r²SCAN gives rhombohedral KPt2Se3 (space group #166) a lowest optical phonon at the zone centre (negative if imaginary) of 52.20 cm⁻¹, a mean lattice thermal conductivity at 300 K of 2.942 W/(m K), a lattice thermal conductivity across the c axis at 300 K of 4.096 W/(m K), a lattice thermal conductivity along the c axis at 300 K of 0.635 W/(m K) and a mean lattice thermal conductivity at 300 K with a single isotope of each element of 3.007 W/(m K).
r²SCAN predicts that trigonal SrPbV2O8 (space group #147) has a volume of 15.7 Å³/atom.
r2SCAN+rVV10 predicts that cubic Ca3PbO5 (space group #215) has a volume of 16.2 Å³/atom.
PBEsol gives Sn3SiGe4 (space group Cm) (remark: without LO-TO splitting) a highest zone-center phonon frequency of 332 cm-1.
TM gives tetragonal Sc2TiAlO (space group #123) a theoretical band gap of 0.00 eV.
HSE06 gives orthorhombic La2Rh (space group #58) a bulk modulus of 38 GPa.
LDA predicts that monoclinic PbZnSeTe (space group #9) (on the lattice of CdZnSeTe) has a theoretical smallest direct gap of 0.892 eV.
PBEsol gives zinc-blende MgSe (space group #216) a shear modulus (Hill average) of 15.00 GPa, a Young's modulus (Hill average) of 40.73 GPa, an elastic constant C11 of 58.80 GPa, an elastic constant C12 of 42.16 GPa, an elastic constant C44 of 22.25 GPa and a Poisson's ratio (Hill average) of 0.358.
SevenNet-l3i5 (machine-learned potential) predicts that hexagonal VSi2 (+0.75% shear strain between [11-20] and [1-100]) has an energy relative to the unstrained cell of 0.174 meV/atom and a shear stress of 0.574 GPa.
vdW-DF-cx gives orthorhombic CaHN (space group #62) a volume of 11.1 Å³/atom.
r²SCAN gives SrCO3 (space group P21/m) a volume of 13.3 Å³/atom. Measurements on SrCO3 (Pnma) find a volume of 12.76 Å³/atom (diffraction).
PET-OMat-S (machine-learned potential) predicts that Tl2SnMg2Te4 (space group C2/m) has a formation energy of -0.54 eV/atom.
r²SCAN predicts that orthorhombic W2CuAl (space group #47) (remark: doubtful) has a mean Fermi velocity of 4.574 10⁵ m/s.
PET-OMAD-S (machine-learned potential) predicts that Ba2La2AgAuSe2Te4 (space group Amm2) (remark: without LO-TO splitting) has a highest zone-center phonon frequency of 163 cm-1.
r²SCAN predicts that cubic Al4SbAs3 (space group #215) has a mean electron effective mass of 0.20 m_e.
RS-DDH predicts that tetragonal Rb2Na2SeTe (space group #99) (on the lattice of K2Na2SeTe) has a theoretical band gap of 3.67 eV.